Ga₄Se₃S, isolated sheet by r²SCAN -> mean nearest-neighbour distance 2.413 Å, thickness d from the bottommost to the topmost atom 4.798 Å, lattice parameter a 3.723 Å, b 6.447 Å, mean Ga-site bond distance (CN = 4) 2.434 Å
chalcopyrite CuTlSe₂, ε_biax = +1.5% in the (001) plane, all other strains zero by GGA-PBEsol -> calculated Eg 0.00 eV
HgBe₃S₂Te₂ in P3m1 by PET-OMat-S (machine-learned potential) (remark: doubtful: it relaxed to a cell whose proportions differ from the given one's by over 8%) -> formation energy -0.48 eV per atom
Li8GeO6 in R-3, on the lattice of Li8SnO6 by HSE06@PBE -> calculated minimum direct band gap 5.252 eV
GaAl₂Sb₃ in Imm2, uniaxial strain ε = +1% along [010] by GGA-PBE -> average volume per atom 30.3 Å³/atom
PdInSn in Amm2 by GGA-PBEsol (remark: doubtful) -> density of electronic states g(E) within roughly 0.2 eV on either side of the Fermi level 0.460 states/eV per atom
MnFe₃ in Pm3̄m, +1.5% isotropic strain within the (001) plane by GGA-PBEsol (remark: doubtful) -> density of electronic states g(E) within roughly 0.2 eV on either side of the Fermi level 1.602 states/eV per atom, average Fermi velocity 2.799 10⁵ m/s, strain energy per atom 5.190 meV/atom, average in-plane stress (tensile positive) 5.786 GPa
CdZn₄SSe₄ in R3m, uniaxial strain ε = +1.5% along [0001] by r²SCAN -> calculated minimum direct band gap 1.154 eV
PtAg in P6̄m2 by MACE-MPA-0 (machine-learned potential) -> formation energy -0.04 eV per atom
WAl2NbCo8 in P3m1 by PET-OMat-S (machine-learned potential) -> G_Hill 63.07 GPa, Hill Young's modulus EH 171.3 GPa, C11 329.5 GPa, C12 153.7 GPa, C13 128.3 GPa, C33 332.4 GPa
VCl in Fm3̄m by r²SCAN (remark: not the ground state) -> magnetic moment per atom 1.94 μ_B/atom
SiC in Pmm2, +2.4% biaxial strain in the (010) plane by r²SCAN -> average volume per atom 11.0 Å³/atom; vs lab value: unstrained SiC (27-layer polytype, R3m): volume 10.34 Å³/atom (diffraction)
CsKMnO3 in Cmcm by PBE+U -> formation energy -1.78 eV per atom
InP, ε_biax = -4.5% in the (001) plane, all other strains zero by GW (G0W0@PBE) -> calculated minimum direct band gap 1.433 eV; vs lab value: unstrained InP (sphalerite, F-43m): band gap 1.35 eV (at Γ)
Al₂PSb in P3m1 by PET-OMAD-S (machine-learned potential) -> average volume per atom 24.5 Å³/atom
ZrSi₂O₆ in C222 by LDA -> calculated Eg 4.83 eV
WZrS₂Te₂ in P6̄m2 by rVV10 -> C33 54.12 GPa, C44 12.37 GPa
rock-salt YAs in Fm-3m, -1.5% uniaxial strain along [001] by GGA-PBE (remark: without LO-TO splitting) -> highest-frequency Γ mode without LO–TO splitting 196 cm-1
Ga₈SeS₇ in P3m1 by r²SCAN -> calculated minimum direct band gap 2.019 eV
NaLiTaNbO₆ in R3 by r²SCAN+rVV10 -> me* 1.24 m_0
LaPb₂NbO₆ in Amm2 by MACE-MPA-0 (machine-learned potential) -> formation energy -2.34 eV per atom
Ti₂IrPdSi₄ in Pm by GGA-PBEsol -> average volume per atom 14.2 Å³/atom
In₂S₃ in R3̄m, +0.75% isotropic strain within the (0001) plane by PBE+D3(BJ) (remark: without LO-TO splitting) -> highest-frequency Γ mode without LO–TO splitting 283 cm-1; vs lab value: unstrained In2S3 (beta, I41/amd): highest zone-centre phonon 368 cm⁻¹ (300 K, Raman)
Cd₂ZnSTe₂ in Imm2, +2% isotropic strain within the (001) plane by HSE06@PBE -> calculated minimum direct band gap 1.585 eV